First-principles data

InGaSeTe (space group Ima2), +1% biaxial strain in the (001) plane | DFT-LDA | calculated band gap: 0.00 eV
Hf3Si3As8 (space group C2, monoclinic) | r2SCAN meta-GGA | atomic volume: 22.3 Å³ per atom
β-tin (space group I41/amd, tetragonal), (001)-plane biaxial strain: -1% | DFT (PBEsol) | out-of-plane strain normal to (001): 0.613 %
GeSi3O8 (space group C2/m, monoclinic), (100)-plane biaxial strain: +1% | PBE+D3(BJ) | average electron effective mass: 0.43 m_e
Ba10InAl10Bi (space group Pmm2), +0.8% biaxial strain in the (001) plane | r2SCAN meta-GGA | DOS within ~0.4 eV of E_F: 0.453 states/eV per atom | ΔE vs. the undeformed cell: 0.923 meV atom⁻¹ | average in-plane stress (σ_xx + σ_yy)/2 (tensile > 0): 0.539 GPa
Pb2Si4C3Ge3 (space group P3m1, trigonal) | PET-MAD-S 1.6 (machine-learned potential) (remark: doubtful: it includes the strain energy of another functional's geometry) | E_f: 0.47 eV atom⁻¹
Al3GaO6 (space group Cm), -1.5% biaxial strain in the (010) plane | DFT-LDA (remark: doubtful) | hole effective mass (harmonic mean over directions): 3.944 m_e
PtNiSi2 (space group Pmn21, orthorhombic), -1.5% [010] uniaxial strain | CHGNet 0.3.0 (machine-learned potential) | ΔE vs. the undeformed cell: 0.449 meV atom⁻¹ | uniaxial normal stress (compression negative): -1.040 GPa
ScCu2InO4 (space group P-3m1, trigonal), (0001)-plane biaxial strain: +3% | r2SCAN meta-GGA | lattice parameter a: 3.364 angstrom | c: 11.31 angstrom | calculated density: 5.258 g/cm^3 | mean nearest-neighbour distance: 1.914 angstrom | shortest bond length from Cu to its first coordination sphere: 1.817 angstrom | longest Cu–neighbour distance in the first coordination sphere: 1.837 angstrom
AlNbO4 (space group Cmmm) | MACE-MPA-0 (machine-learned potential) | bulk modulus B: 198 GPa
Li2NbBiO6 (space group R-3, rhombohedral), -0.75% [0001] uniaxial strain | DFT (PBEsol) | hole effective mass (harmonic mean over directions): 2.066 m_e | ΔE vs. the undeformed cell: 0.333 meV atom⁻¹ | uniaxial normal stress (compression negative): -1.082 GPa
willemite-II silicon nitride | WC (remark: without LO-TO splitting) | highest-frequency Γ mode without LO–TO splitting: 922 cm⁻¹; vs experiment: Si3N4 (beta, P63/m): highest zone-centre phonon = 1045 cm⁻¹ (ceramic, 300 K, micro-Raman)